compound & symmetry & system & method & remark & result & observed \\
\hline
LaFeO3 & #167 & - & GGA-PBEsol & - & theoretical density 7.204 g cm⁻³; mean nearest-neighbour (NN) spacing 2.035 Å; unit cell dimension a 5.442 Å; lattice parameter c 13.09 Å; average of the 6 shortest interatomic distances from the La site 2.576 Å & LaFeO3 (orthorhombic perovskite, Pbnm, Pnma): density 6.705 g/cm³ (powder, XRD Rietveld refinement) \\
ordered GaP0.5As0.5 & #12 & - & GGA-PBEsol & - & unit cell dimension a 13.19 Å; b lattice parameter 3.914 Å; lattice parameter c 6.786 Å; theoretical density 4.721 g cm⁻³; mean nearest-neighbour (NN) spacing 2.354 Å; lattice angle β of the conventional cell 99.85 deg & - \\
K2WCl6 & #225 & pressurized to 1 GPa & HSE & - & computed band gap Eg 0.00 eV & - \\
FePtNi6 & Pmm2 & -0.5% biaxial strain in the (001) plane & GGA-PBEsol & - & magnetic moment per atom 0.89 Bohr magnetons per atom & - \\
Ba2ZrTiO6 & #225 & R3m starting geometry & WC & - & relative total energy (Fm-3m phase taken as zero) 0.00 meV atom⁻¹ & - \\
Nb5C2N3 & #166 & - & PET-OMAD-S (machine-learned potential) & without LO-TO splitting & highest Γ-point phonon frequency 654 1/cm & - \\
SbVSe4 & #187 & +0.5% axial strain in the [11-20] direction & PBE+D3(BJ) & - & magnetic moment per atom 0.15 Bohr magnetons per atom & - \\
ordered Mg0.5Zn0.5O & #123 & - & rigid-ion Morse (force field) & - & energy difference ΔE with respect to the C2/m ordered configuration 1.704 meV atom⁻¹ & - \\
P & Cmce & - & PBE+D3(BJ) & - & theoretical density 2.919 g cm⁻³; mean nearest-neighbour (NN) spacing 2.227 Å; unit cell dimension a 3.322 Å; b lattice parameter 10.18 Å; lattice parameter c 4.168 Å; average of the 3 shortest interatomic distances from the P site 2.235 Å & density 2.69 g/cm³ (black, orthorhombic, 295 K), a = 3.314, b = 10.48, c = 4.375 Å (A17 orthorhombic, 300 K, high-pressure powder XRD, on the paper's own axes) \\
L10 NiFe & - & (001)-plane biaxial strain: -0.5% & GGA-PBE & - & atomic volume 11.3 Å³/atom & unstrained NiFe (P4/mmm): volume 11.49 Å³/atom (diffraction) \\
AuCoSn2 & P3m1 & - & PET-OMat-S (machine-learned potential) & - & atomic volume 20.1 Å³/atom & - \\
HfTaTiN3 & Imm2 & - & PBE+rVV10L & doubtful: it includes the strain energy of another functional's geometry & E_f -1.57 eV per atom & - \\
P2TeO8 & #58 & P21/c starting geometry & r²SCAN & doubtful: it includes the strain energy of another functional's geometry & relative total energy (Pnnm phase taken as zero) -0.08 meV atom⁻¹ & - \\
Mo3ReS8 & #187 & - & PBE+D3(BJ) & - & elastic stiffness c33 65.74 GPa; elastic stiffness c44 23.08 GPa & - \\
ordered AlP0.5As0.5 & #8 & - & GGA-PBE & doubtful & effective mass of electrons 0.32 m₀ & - \\
Cs2AuBiI6 & #123 & - & r²SCAN & - & E_f -1.02 eV per atom & - \\
CdZnSeS & Pmm2 & - & Stillinger-Weber (force field) & - & atomic volume 23.8 Å³/atom & - \\
ordered In0.8Ga0.2P & #8 & +3% (010) biaxial strain, out-of-plane dimension fixed & PET-OMat-S+D3(BJ) (machine-learned potential) & - & strain energy per atom 20.95 meV atom⁻¹; average in-plane stress (tensile positive) 4.273 GPa & - \\
Co7Pd3 & #156 & - & GGA-PBEsol & - & magnetic moment per atom 1.35 Bohr magnetons per atom & - \\
CrFeB8 & P2/m & - & GGA-PBE & - & electronic density of states near the Fermi level (within about 0.2 eV) 0.179 states/eV per atom & - \\
DyCeFe2Si2 & #99 & (001)-plane biaxial strain: -0.5% & PET-OMat-S (machine-learned potential) & - & strain energy per atom 0.576 meV atom⁻¹; average in-plane stress (tensile positive) -1.035 GPa & - \\
Eu4BC4 & #55 & - & PBE+U & - & atomic volume 21.5 Å³/atom & - \\
ordered Ge0.2Si0.8 & #166 & - & DFT-LDA & - & E_f 0.01 eV per atom & - \\
Ga2Al2As3Bi & #6 & +1% axial strain in the [100] direction & GFN1-xTB (tight binding) & - & atomic volume 26.5 Å³/atom & - \\